Calculations on CdBe2HgS4 [I-42m] with PET-OMat-S (machine-learned potential) yield a mean atomic volume of 20 Å³/atom. With PBEsol, we obtain for Ba₃CaS₄ [P4/mmm] a mean atomic volume of 30 Å³/atom. With HISS, we obtain for Ba₂PdNiSb₂ [P6̄m2] (+1.2% biaxial strain in the (0001) plane) (remark: doubtful) a mean atomic volume of 30 Å³/atom. With PET-OMAD-S (machine-learned potential), we obtain for Ga₂Al₅P₄Bi₃ [R3m] a mean atomic volume of 25 Å³/atom. Calculations on LaScWO6 [P312] with r2SCAN yield a mean atomic volume of 14 Å³/atom. Calculations on BaCaCu₄O₆ [Pmm2] with r2SCAN yield a mean atomic volume of 14 Å³/atom. Calculations on VPd₃ [P6₃/mmc] with LDA yield a mean atomic volume of 14 Å³/atom. In the lab, VPd3 (I4/mmm) shows a volume of 14.34 Å³/atom (diffraction). Calculations on Cd₂HfZrN₄ [P2/m] with LDA+U yield a mean atomic volume of 12 Å³/atom. With r2SCAN, we obtain for PdS [P6₃/mmc] (+1% biaxial strain in the (0001) plane) a mean atomic volume of 16 Å³/atom. Experimentally, unstrained PdS (P42/m) has a volume of 17.08 Å³/atom (diffraction). With PBEsol, we obtain for Al₇PAs₂Sb₄ [R3m] (at 2 GPa) a mean atomic volume of 25 Å³/atom. With PBEsol, we obtain for LiS₈ [Cm] (at 1.5 GPa) a mean atomic volume of 20 Å³/atom. With PBEsol, we obtain for SrMgSn₂Se₄ [Imma] (Imma order with 62% unlike pairs) a mean atomic volume of 26 Å³/atom. Calculations on Ni₅CoPd₃Pt [Pmm2] with EAM (force field) yield a mean atomic volume of 13 Å³/atom. With HSE06+D3, we obtain for thiourea (CH4N2S) [Pnma] a mean atomic volume of 11 Å³/atom. In the lab, CH4N2S (Pnma) shows a volume of 11.27 Å³/atom (diffraction). Calculations on YSn₃ [I4/mmm] with r2SCAN yield a mean atomic volume of 27 Å³/atom. Calculations on GdCoPbSi₂ [Fmm2] with PET-OMat-S (machine-learned potential) yield a mean atomic volume of 19 Å³/atom. Calculations on Zn₆Sn [R3̄m] with PET-OMat-S (machine-learned potential) yield a mean atomic volume of 18 Å³/atom. Calculations on Ni₅Cu [P6̄m2] (-1.5% biaxial strain in the (0001) plane) with LDA yield a mean atomic volume of 10 Å³/atom. With r2SCAN, we obtain for Cr₂Mn₃Al [P4/mmm] (+0.75% biaxial strain in the (100) plane) a mean atomic volume of 11 Å³/atom. Calculations on hexagonal ZrO (+1.5% biaxial strain in the (0001) plane) with BLYP yield a mean atomic volume of 14 Å³/atom. Measurements on unstrained ZrO (Fm-3m) find a volume of 12.33 Å³/atom (diffraction). Calculations on wurtzite MgS (started as wurtzite) with vdW-DF3-opt2 yield a mean atomic volume of 23 Å³/atom. When MgS (Fm-3m) is measured, the volume is 17.61 Å³/atom (diffraction). With rev-vdW-DF2, we obtain for Ta₃W [Immm] a mean atomic volume of 17 Å³/atom. Calculations on Ti₂ScN [R3̄m] with MACE-MPA-0 (machine-learned potential) yield a mean atomic volume of 15 Å³/atom. With optPBE-vdW, we obtain for BiSb3Te3 [R-3m] a mean atomic volume of 35 Å³/atom.